Ti5Mo2 intermetallic (space group I4/mmm) by HSE06 -> theoretical E_gap 0.00 eV
Ruddlesden–Popper Sr3Ti2O7 (space group I4/mmm), biaxial ε_∥ = -4.5%, (110) plane by r²SCAN -> (110) out-of-plane strain 3.041 %
Cu3Au-type Ni3In, [110], [001] shear strain component = +1.8% by rVV10 -> net spin moment 0.18 μ_B/atom
Ni2CuAl intermetallic (space group P4/mmm) by PBEsol -> E_f -0.42 eV/atom; vs experimental value: Ni2CuAl (alloy, Pm-3m): formation enthalpy = -0.4032 eV/atom (high-temperature direct reaction calorimetry)
HfO2 (hafnium oxide) (space group P4_2/nmc), -1.6% [110] uniaxial strain by AK13 (remark: doubtful) -> hole conductivity effective mass (directional harmonic mean) 1.365 m₀
In2ZnSiO4 (space group C2/m), +4.5% (001) biaxial strain, out-of-plane dimension fixed by r²SCAN -> mean density of states in a window of roughly ±0.2 eV centred on E_F 0.044 states/eV per atom, E(ε) − E(0) 52.39 meV atom⁻¹, average in-plane stress (σ_xx + σ_yy)/2 (tensile > 0) 13.73 GPa
Co3Zn2B2 (cobalt zinc boride) (space group Cmmm), NSP calculation by HSE06 (remark: doubtful: the average over energy may be far from the value at the Fermi level itself, and can even change the other way) -> mean density of states in a window of roughly ±0.4 eV centred on E_F 0.321 states/eV per atom
Ga2InAs3 (gallium indium arsenide) (space group Cmc2_1) by SevenNet-l3i5 (machine-learned potential) -> mean atomic volume 25.7 A^3/atom
CdHg2S2Se (space group R3m) by r²SCAN -> lowest optical-branch frequency at the BZ center (negative for an imaginary mode) 20.75 cm⁻¹
HfFe5 intermetallic (space group F-43m) by HSE06 -> net spin moment 2.03 μ_B/atom
AgHg2GaS4 (space group I-42m) by PBEsol -> compression modulus 66 GPa
Sc2O3 (space group Pbcn) by GW (G0W0@r2SCAN) -> theoretical E_gap 5.90 eV; vs experimental value: Sc2O3 (Ia-3): band gap = 5.9 eV (single crystal)
NbTe4 (niobium telluride) (space group P4/mcc), biaxial ε_∥ = -0.75%, (100) plane by r²SCAN -> mean atomic volume 29.9 A^3/atom; vs experimental value: unstrained NbTe4 (P4/mcc): volume = 28.88 Å³/atom (diffraction)
Hf3Sn intermetallic (space group P6_3/mmc) by MACE-MPA-0 (machine-learned potential) (remark: doubtful: the cell is unstable against strain in DFT) -> Hill shear modulus 31.50 GPa, E_VRH 86.53 GPa, single-crystal elastic constant C11 158.0 GPa, single-crystal elastic constant C12 123.0 GPa, single-crystal elastic constant C13 66.01 GPa, single-crystal elastic constant C33 200.2 GPa
C4H8N2O2Se (space group P-1), at 3 GPa by LDA -> hole conductivity effective mass (directional harmonic mean) 2.744 m₀
MgAl2SnO6 (magnesium aluminum tin oxide) (space group P-3m1) by vdW-DF3-opt2 -> mean atomic volume 11.3 A^3/atom
CdZn4O5 (space group Immm), +3% uniaxial strain along [010] by PBEsol -> theoretical min. direct gap 0.176 eV
RuNi3Al4 intermetallic (space group P4/mmm) by r2SCAN+SOC -> mean density of states in a window of roughly ±0.2 eV centred on E_F 0.344 states/eV per atom
CoPdS3 (space group R3c) by PBEsol -> mean atomic volume 15.3 A^3/atom
monoclinic LaTaO4 (space group P2_1/c) by optB88-vdW (remark: doubtful: it includes the strain energy of another functional's geometry) -> energy relative to the Pbca phase -23.72 meV atom⁻¹
AuCl3 (gold chloride) (space group P2_1/c), [001], [010] shear strain component = +3% by evGW@r2SCAN -> theoretical E_gap 3.92 eV
Y2BiO2 (yttrium bismuth oxide) (space group I4/mmm), +3.6% [100] uniaxial strain by LDA -> mean density of states in a window of roughly ±0.2 eV centred on E_F 0.123 states/eV per atom, applied uniaxial stress (σ > 0 for tension) 3.619 GPa
Eu2MgH6 (europium magnesium hydride) (space group P-3m1) by PBEsol -> a-axis lattice constant 5.292 Å, c lattice constant 3.992 Å, density ρ 5.732 g/cm^3, ⟨d_NN⟩ 2.044 Å; vs experimental value: a = 5.506, c = 4.101 Å (joint refinement of neutron and synchrotron powder diffraction)
AgBiTe2 (silver bismuth telluride) (space group P4/mmm) by HSE06 (remark: doubtful: it includes the strain energy of another functional's geometry) -> E_f -0.09 eV/atom
Ta4Nb5 intermetallic (space group P-3m1) by r²SCAN -> mean density of states in a window of roughly ±0.2 eV centred on E_F 1.325 states/eV per atom
BeCd2Te3 (beryllium cadmium telluride) (space group Cmc2_1) by r²SCAN -> mean atomic volume 30.4 A^3/atom
Au2GeSe3 (space group P31m) by PET-MAD-S 1.6 (machine-learned potential) -> lowest optical-branch frequency at the BZ center (negative for an imaginary mode) -34.18 cm⁻¹
ordered AlAs0.25Sb0.75 (space group Pmm2) by PBEsol -> energy difference ΔE with respect to the I-42m ordered configuration 3.677 meV atom⁻¹
Cs2UO2Cl4 (space group C2/m) by HSE06 -> theoretical E_gap 4.23 eV
ordered LaP0.25Sb0.25As0.5 (space group Cmmm) by BLYP -> mean density of states in a window of roughly ±0.2 eV centred on E_F 0.094 states/eV per atom
YB6 (yttrium boride) (space group Pm-3m) by r²SCAN -> mean atomic volume 9.8 A^3/atom
AgCuHgGeTe4 (space group P1) by PET-OMat-S (machine-learned potential) -> mean atomic volume 31.5 A^3/atom